DFT results

DFT-r2SCAN predicts that the Mg<sub>2</sub>ZnO<sub>3</sub> (001) surface [Cmcm] has a γ<sub>surf</sub> of 0.83 J m-2.

r2SCAN0 gives ThHf<sub>7</sub>O<sub>16</sub> [Fm-3m] a volume per atom of 11.1 Å3/atom.

HSEsol gives Mg<sub>3</sub>Cd<sub>8</sub>SnTe<sub>12</sub> [P1] a formation energy per atom of -0.59 eV/atom.

RPBE gives the (011) surface of Cd2InBi5 [C2/m] (remark: perhaps lowered by a distortion) a γ<sub>surf</sub> of 0.08 J m-2.

DFT-r2SCAN gives Ba<sub>8</sub>Sr<sub>7</sub>RuO<sub>2</sub>(O<sub>2</sub>)<sub>15</sub> [P1] a B<sub>0</sub> of 70 GPa.

r2SCAN+rVV10 gives ZrP<sub>2</sub>S<sub>7</sub> [Fddd] a B<sub>0</sub> of 20 GPa.

an optimally tuned hybrid with spin-orbit coupling gives rocksalt CaTe a calculated VBM–CBM gap of 2.62 eV. Measurements on it find an optical gap of 4.1 eV.

DFT-r2SCAN predicts that zincblende BeSe has an elastic shear modulus of 57 GPa and a Young's modulus of 138 GPa.

r2SCAN+rVV10 gives the CdI2-type TiTe<sub>2</sub> (0001) surface a γ<sub>surf</sub> of 0.19 J m-2.

r2SCAN+U gives LiNiMnO4 [Imma] a formation energy per atom of -1.71 eV/atom.

r2SCAN+rVV10 gives In5Bi2Te [I4/mcm] a volume per atom of 28.5 Å3/atom.

r2SCAN+rVV10 predicts that Pd2AuTe6 [P-31m, no. 162] has an elastic shear modulus of 27 GPa and a Young's modulus of 71 GPa.

DFT-r2SCAN gives the Hf<sub>2</sub>TaSi<sub>2</sub> (201) surface [P4/mbm] a γ<sub>surf</sub> of 2.32 J m-2.

r2SCAN+U predicts that Cu<sub>2</sub>FeO<sub>4</sub> [Imma] has a max. atomic moment of 3.98 Bohr magnetons, a μ_0M_s of 0.00 T and an energetic preference for ferromagnetism over the lowest-lying alternative ordering of -35 meV per magnetic atom.

learned potential, on a structure that it relaxed and DFT didn't gives the Ti<sub>5</sub>Al<sub>2</sub>Sn (114) surface [I4/mmm] a CO adsorption energy from a machine learning potential (structure relaxed with that potential, not DFT) of -2.19 eV.

DFT-HSE06 predicts that Ag<sub>4</sub>Zn<sub>7</sub>In<sub>4</sub>SnTe<sub>16</sub> [I-4] has a net spin moment of 0.00 Bohr magnetons per atom.

DFT-r2SCAN gives Ta4Nb2W3 [I4/mmm] a B<sub>0</sub> of 226 GPa.

DFT-r2SCAN predicts that Sc2NiSi3 [Amm2] has a volume per atom of 16.1 Å3/atom.

r2SCAN+rVV10 predicts that the Sc<sub>3</sub>AlN<sub>2</sub> (20-21) surface [P6<sub>3</sub>/mmc] has a γ<sub>surf</sub> of 1.71 J m-2.

DFT-r2SCAN gives Si<sub>3</sub>C [P-4m2] a net spin moment of 0.00 Bohr magnetons per atom.

the study of adsorption in HSE06 (starting from r2SCAN's structures) predicts that the InGa<sub>2</sub>N<sub>3</sub> (110) surface [Cmc2<sub>1</sub>] (slab: large) has a ΔE<sub>ads</sub>(CO) at the HSE06 level of -0.80 eV.

r2SCAN+rVV10 predicts that the Be<sub>2</sub>SnGeP<sub>4</sub> (001) surface [I-4] (remark: may be polar) has a γ<sub>surf</sub> of 1.31 J m-2.

DFT-r2SCAN gives the PbSn<sub>7</sub> (311) surface [P-43m] a γ<sub>surf</sub> of 0.61 J m-2.

RPBE predicts that the (017) surface of Pd3Pt4 [Immm] has a RPBE adsorption energy of H of -0.42 eV.